Within EAM (force field), L10 NiCu (P4/mmm) is found to have a lowest optical-branch frequency at the BZ center (negative for an imaginary mode) of 197.4 cm^-1. delafossite LaCuO2 (R-3m, #166) (external pressure of 16 GPa) was studied in PBEsol, where its volume equals 15.8 Å3/atom. When LaCuO2 (R-3m) at ambient pressure is measured, the volume is 18.10 Å³/atom (diffraction). Within WC, B2 ZrRu (+3% (001) biaxial strain) is found to have a volume of 17.7 Å3/atom. Experimentally, unstrained ZrRu (Pm-3m) has a volume of 17.16 Å³/atom (diffraction). Within PBEsol, Ga2AlP2N (Cm, #8) (remark: without LO-TO splitting) is found to have an ω_max(Γ) of 661 cm^-1. TiSiC2 (P-4m2, #115) (-2% (110) biaxial strain) was studied in PBEsol, where its cell parameter a equals 3.188 Å, its cell parameter along the c axis equals 4.514 Å, its mass density equals 3.623 g/cc, its average nearest-neighbor distance equals 1.928 Å, its minimum distance from Si to its nearest neighbors equals 1.902 Å and its maximum distance from Si to its first-shell neighbors equals 1.902 Å. Within HSE06, B1 LiBr (external pressure of 10 GPa) is found to have a calculated min. direct gap of 7.306 eV. As measured, LiBr (NaCl structure, Fm-3m) at ambient pressure has a band gap of 7.95 eV. SrGaSiH (P3m1) was studied in r2SCAN, where its ΔHf equals -0.50 eV atom⁻¹. Ga-I was studied in PET-MAD-S 1.6 (machine-learned potential) (remark: without LO-TO splitting), where its ω_max(Γ) equals 246 cm^-1. When it is measured, the highest zone-centre phonon is 246 cm⁻¹ (Raman scattering).